Compound; Symmetry; Case; observed; Functional; Remark; Result
Er2Fe2GeSe8; #36; -; -; DFT-PBE; -; mean atomic volume 23.8 Å³/atom
hexagonal cadmium(II) telluride; -; -; "CdTe (F-43m): refractive index = 2.67 (at 2000 nm); CdTe (sphalerite, F-43m): electronic permittivity = 7.21"; PBE+D3(BJ); doubtful; "average high-frequency dielectric constant 8.607; long-wavelength refractive index n∞ averaged over polarisation directions 2.934"
ferroelectric lithium metaniobate; -; +1.5% (0001) biaxial strain; -; DFT-PBE; doubtful; me* 1.12 m_0
TaNbC; P3m1; +1% uniaxial strain along [1-100]; -; DFT-PBEsol; -; "density of states within about 0.2 eV of the Fermi energy 0.312 states/eV per atom; average vF 3.161 10⁵ m/s; strain-induced change in total energy 1.453 meV/atom; longitudinal stress in uniaxial tension (+) or compression (−) 3.545 GPa"
Hf2V2CN3; #12; +2% (100) biaxial strain; -; DFT-r2SCAN; -; "density of states within about 0.2 eV of the Fermi energy 0.536 states/eV per atom; strain-induced change in total energy 13.80 meV/atom; average in-plane normal stress (+ tensile, − compressive) 10.25 GPa"
thorium oxide selenide; #129; keeping the ThOTe lattice; -; DFT-PBEsol; -; lowest zone-center optical phonon frequency (negative if imaginary) 72.35 cm-1
CuCo2Ge2; #51; -; -; DFT-PBE; -; "length of lattice vector a 5.014 Å; length of lattice vector b 3.873 Å; unit-cell parameter c 6.688 Å"
ScIn2AlN4; #156; -; -; PET-MAD-S 1.6 (machine-learned potential); -; ΔEf -0.86 eV atom⁻¹
TaNbCo3Cu3; #187; +1.2% (11-20) biaxial strain; -; DFT-r2SCAN; -; strain perpendicular to the (11-20) plane -1.099 %
Ta2VC3; #139; +1.5% (001) biaxial strain; -; revTPSS; -; "density of states within about 0.2 eV of the Fermi energy 0.437 states/eV per atom; strain-induced change in total energy 10.99 meV/atom; average in-plane normal stress (+ tensile, − compressive) 11.39 GPa"
SrHfSb2Te2; #99; -2.25% (100) biaxial strain; -; MS2; -; theoretical band gap 0.00 eV
CrNiF4; #65; -; -; PET-OMat-S (machine-learned potential); "not the ground state; without LO-TO splitting"; highest phonon wavenumber at q = 0 (without LO–TO splitting) 512 cm-1
SnGeSi2O8; #6; +1% (001) biaxial strain; -; DFT-PBEsol; -; mean atomic volume 9.4 Å³/atom
MgZn3O4; #156; +2% biaxial (0001) strain at constant perpendicular cell length; MgZn3O4 (alloy, P63mc): band gap = 3.83 eV (film, optical absorption); DFT-r2SCAN; -; theoretical lowest direct band-gap energy E_dir 1.610 eV
L11 CoPt; #166; -3% [0001] uniaxial strain; unstrained CoPt (P4/mmm): volume = 13.34 Å³/atom (diffraction); MEAM (force field); -; mean atomic volume 13.5 Å³/atom
BeLa2As2Te; #187; -; -; DFT-PBEsol; -; theoretical lowest direct band-gap energy E_dir 1.428 eV
Mo2STe3; #156; -1% (0001) biaxial strain; -; DFT (LDA); doubtful; me* 0.54 m_0
BaPbTi2O6; #25; -1% [001] uniaxial strain; -; DFT-PBEsol; -; "largest Pb–ligand distance in the first coordination shell 2.800 Å; average strain perpendicular to the loading direction 0.212 %"
Ga5AlN6; #157; -; -; PET-OMat-S+D3(BJ) (machine-learned potential); -; mean atomic volume 11.3 Å³/atom
InAl3O6; #146; -; -; GW (G0W0 from PBEsol); -; theoretical band gap 5.84 eV
GeSi4C5; #160; under 2.5 GPa; -; DFT-PBEsol; -; density of states within about 0.2 eV of the Fermi energy 0.159 states/eV per atom
hafnium zirconate; #14; -; -; DFT-PBEsol; -; total energy with respect to the Pc structure 47.07 meV/atom
BaH2GeO4; I-42d; at 6 GPa; -; DFT-r2SCAN; -; mean atomic volume 11.9 Å³/atom
W3Mo2; #12; -1.6% (001) biaxial strain; -; DFT-r2SCAN; -; "density of states within about 0.2 eV of the Fermi energy 0.473 states/eV per atom; strain-induced change in total energy 14.82 meV/atom; average in-plane normal stress (+ tensile, − compressive) -9.450 GPa"
NbW2Mo; Cmm2; -1% biaxial strain in the (010) plane; -; DFT-PBEsol; -; mean atomic volume 15.8 Å³/atom
MgZn7O8; #6; -; -; DFT-PBE; -; me* 0.18 m_0
Nb4VC2N3; #187; -; -; DFT-r2SCAN; -; density of states within about 0.2 eV of the Fermi energy 0.467 states/eV per atom
Si5Ge3; P-43m; -1.2% biaxial strain in the (111) plane; -; DFT-PBE; -; "length of lattice vector a 5.530 Å; mass per unit volume 3.519 g/cc; average nearest-neighbor distance ⟨dNN⟩ 2.378 Å; shortest Ge–neighbor distance in the first coordination shell 2.400 Å; largest Ge–ligand distance in the first coordination shell 2.417 Å; strain perpendicular to the (111) plane 0.459 %"
InGaSSe; #160; [11-20] axis strained by +3%, remaining dimensions unchanged; -; PBE+D3(BJ); -; "hole effective mass mh* harmonically averaged over directions 0.201 m_0; strain-induced change in total energy 5.345 meV/atom; longitudinal stress in uniaxial tension (+) or compression (−) 2.300 GPa"
InAuS; #67; -; -; DFT-PBE; -; theoretical band gap 0.00 eV
RbNi3Al8O17; #160; -; -; DFT-r2SCAN; -; highest spin moment of any atom 1.050 μB
Pt4GeSi3; #6; under 16 GPa; -; PET-OMat-S (machine-learned potential); -; mean atomic volume 14.5 Å³/atom